Computed values

DFT (PBEsol) run on GeRb₂Se₃ in C2/m, #12, biaxial ε_∥ = +3%, (001) plane finished: effective mass of electrons = 1.02 m_e
MACE-MPA-0 (machine-learned potential) run on titanium molybdenum silicide TiMoSi₂ in P2₁/m, #11, -2.4% strain applied along the [001] axis (remark: doubtful: it relaxed to a cell whose proportions differ from the given one's by over 8%) finished: volume = 14.3 Å3/atom
PET-OMAD-S (machine-learned potential) run on zirconium aluminum carbide Zr₂Al₃C₄ in P6₃/mmc, #194 finished: formation enthalpy = -0.52 eV/atom
DFT (PBEsol) run on ilmenite-type MgO₃Sn, at a pressure of 3 GPa finished: lattice constant a = 5.247 Å, lattice constant c = 13.98 Å, density = 5.710 g/cm3, average nearest-neighbor distance = 2.030 Å, average distance from the Mg site to its 6 nearest neighbors = 2.110 Å; vs measured: MgO3Sn (ilmenite, R-3) at ambient pressure: a = 5.25, c = 14.09 Å (X-ray diffraction)
PBE+D3(BJ) run on vanadium platinum selenide VPtSe₄ in C2/m, #12, biaxial ε_∥ = -1.2%, (100) plane finished: longest Pt–neighbour distance in the first coordination sphere = 2.533 Å, ε_zz (z normal to the (100) plane) = 1.375 %
DFT (PBEsol) run on SSeSn₂ in R3̄m, #166 finished: volume = 24.8 Å3/atom
BLYP run on Pt in Fm-3m, +1.2% biaxial strain in the (111) plane finished: volume = 16.7 Å3/atom; vs measured: unstrained Pt (Fm-3m): volume 15.09 Å³/atom (diffraction)
MACE-MPA-0 (machine-learned potential) run on skutterudite RhSb₃, biaxial ε_∥ = -1.2%, (001) plane finished: strain energy per atom = 5.305 meV/atom, average in-plane stress (σ_xx + σ_yy)/2 (tensile > 0) = -2.821 GPa
DFT (PBEsol) run on Al₄As₅Ga₄P₃ in Pm, #6 finished: calculated energy gap = 1.02 eV
DFT (PBEsol) run on B₆N₅P in R3, #146 finished: effective mass of electrons = 0.41 m_e
DFT (r2SCAN) run on SSe₂Zn₃ in I4̄m2, #119 finished: calculated direct gap E_g,dir = 2.104 eV
DFT (PBE) run on hexagonal CrSi₂, +2.4% strain along [0001], no Poisson relaxation finished: lowest ω_opt(Γ) (< 0 if imaginary) = 200.2 cm⁻¹
DFT (PBE) run on Fe3Co5B4 in Amm2, +2% uniaxial strain along [010] finished: density of states within about 0.4 eV of the Fermi energy = 0.890 states/eV per atom, near-E_F spin polarization = -39.42 %, maximum site-projected spin moment = 2.133 Bohr magnetons, strain energy per atom = 2.065 meV/atom, uniaxial normal stress (compression negative) = 4.334 GPa
rigid-ion Morse (force field) run on magnesium zinc oxide MgZnO₂ in P3m1, #156 finished: modulus of rigidity (Hill average) = 34.33 GPa, VRH Young's modulus = 94.85 GPa, total-energy difference E − E_Cm = 0.61 meV/atom
HSE06@PBE run on Ruddlesden–Popper Li₂Nb₂O₇Sr in Cmcm, #63 finished: calculated energy gap = 3.72 eV
PET-MAD-S 1.6 (machine-learned potential) run on Ge₂Si₂TaW in C2/m, #12, biaxial ε_∥ = +3%, (010) plane finished: strain energy per atom = 28.04 meV/atom, average in-plane stress (σ_xx + σ_yy)/2 (tensile > 0) = 10.06 GPa
r2SCAN+rVV10 run on BN in Fmm2, #42, biaxial ε_∥ = +1.5%, (010) plane finished: lowest ω_opt(Γ) (< 0 if imaginary) = 770.5 cm⁻¹
PET-OMAD-S (machine-learned potential) run on SOD-MgO, biaxial ε_∥ = -1%, (001) plane finished: volume = 14.4 Å3/atom; vs measured: unstrained MgO (Fm-3m): volume 9.33 Å³/atom (diffraction)
DFT (r2SCAN) run on potassium palladium chloride K₂PdCl₆ in Fm3̄m, #225 finished: effective mass of electrons = 0.74 m_e
RPBE run on Y-Pt-Bi compound YPtBi in F4̄3m, #216, +2% strain applied along the [111] axis finished: volume = 26.3 Å3/atom
HSE06@PBE run on LiNbO3-type O₃SnZn finished: calculated energy gap = 3.04 eV; vs measured: band gap 3.4 eV
hybrid DFT (HSE06) run on Mo-Sn compound MoSn₂ in P6₂22, #180, biaxial ε_∥ = -0.8%, (0001) plane finished: calculated energy gap = 0.73 eV
DFT (r2SCAN) run on Ag-Al compound AgAl in P6̄m2, #187 finished: volume = 16.4 Å3/atom; vs measured: AgAl (R-3m): volume 17.18 Å³/atom (diffraction)
DFT (LDA) run on magnesium vanadium oxide MgV₂O₆ in C2/m, #12, at a pressure of 8 GPa finished: directionally averaged hole effective mass (harmonic mean) = 1.786 m_e